Simulation summary

trigonal ordered Cd0.5Hg0.5S in P3m1, (10-10) plane strained biaxially by -2.4%; PBEsol; lowest optical phonon frequency at Γ (imaginary shown as negative) 28.17 cm⁻¹
trigonal V4HfS5Se5 in P3m1; rSCAN; net magnetization 0.28 μB/atom
SnTiZrSe6, nanosheet; PBEsol; CBM depth below vacuum 5.39 eV
rhombohedral ordered CdS0.2Se0.8 in R3m; PET-OMat-S (machine-learned potential); elastic constant C44 13.40 GPa; Poisson's ratio from the Hill-averaged bulk and shear moduli 0.347; longitudinal sound velocity vl (polycrystalline) 3.579 km s⁻¹; shear sound speed (polycrystalline) 1.732 km s⁻¹; Debye temperature ΘD from the average sound velocity 188.4 K
trigonal Hf2ThO6 in P-31m; r2SCAN; εs 22.6
tetragonal ordered LiZn0.5Cd0.5P in P-4m2, -1% [100] uniaxial strain; PBE; computed E_gap 0.95 eV
cubic Fe (iron) in Fm-3m; LDA (remark: doubtful); volume 9.6 Å³/atom [measured: volume = 11.58 Å³/atom (diffraction)]
rhombohedral Ga7P4As3 in R3; PBEsol; conduction-band effective mass 0.07 mₑ
MnCdCl4, nanosheet, +2.4% equibiaxial in-plane strain; PW91; net magnetization 0.83 μB/atom
trigonal MoNbN2 in P-3m1; LDA; N(E) within ~0.2 eV of EF 0.403 states/eV per atom; average Fermi velocity 5.981 10⁵ m/s
orthorhombic Si2N2O (disilicon dinitride oxide) in Cmc2_1; PET-MAD-S 1.6 (machine-learned potential); volume 11.9 Å³/atom [measured: volume = 11.82 Å³/atom (diffraction)]
trigonal Zn5CuTe6 in P3m1; PBE; N(E) within ~0.4 eV of EF 0.234 states/eV per atom
monoclinic HfO2 in P21/c, +1% biaxial strain in the (010) plane; LDA (remark: doubtful); direction-averaged hole mass mh (harmonic mean) 2.362 mₑ
CdNiCr2O6 in P1; PBE+U; net magnetization 0.60 μB/atom
SnVSe4, nanosheet; PBE (remark: doubtful); spin polarization ratio near the Fermi energy 49.59 %
orthorhombic PdCoGe2 in Pmn2_1; LDA; computed E_gap 0.00 eV
Ba2CoSi2O7 in P-421m, +4.5% shear strain between [110] and [001]; PBEsol; largest local magnetic moment (spin contribution) 2.541 μ_B; elastic strain energy 4.018 meV/atom; tangential stress 1.880 GPa
monoclinic ordered Sc0.4In0.2Al0.4N in C2/c; r2SCAN; energy relative to the Imm2 ordering with 37% unlike pairs 4.308 meV/atom
PtTe2 (platinum ditelluride), nanosheet; r2SCAN; CBM depth below vacuum 4.09 eV
Hf3Ti2Ga3 in P63/mcm, +2.4% biaxial strain in the (0001) plane, other dimensions held; r2SCAN; computed E_gap 0.00 eV
trigonal ZrSiC2 in P3m1; MACE-MPA-0 (machine-learned potential); volume 13.6 Å³/atom
soda niter (sodium nitrate), pressure: 6 GPa; PBE; εs 5.7 [measured: NaNO3 (R-3c) at ambient pressure: static permittivity = 5.2 (293 K)]
orthorhombic CoMnB4 in Pmm2, (001) biaxial strain, ε∥ = +2.4%, ε⊥ = 0; PBEsol; N(E) within ~0.2 eV of EF 0.272 states/eV per atom; direction-averaged in-plane stress σip (positive for tension) 14.69 GPa
tetragonal FePd3 in I4/mmm; PBE; N(E) within ~0.2 eV of EF 0.739 states/eV per atom; average Fermi velocity 2.964 10⁵ m/s; spin polarization ratio near the Fermi energy -47.17 %; largest local magnetic moment (spin contribution) 3.257 μ_B; energy per atom referenced to the Pm-3m structure 2.21 meV/atom [measured: FePd3 (Cu3Au type, Pm-3m): ordered moment = 2.86 μB (for Fe)]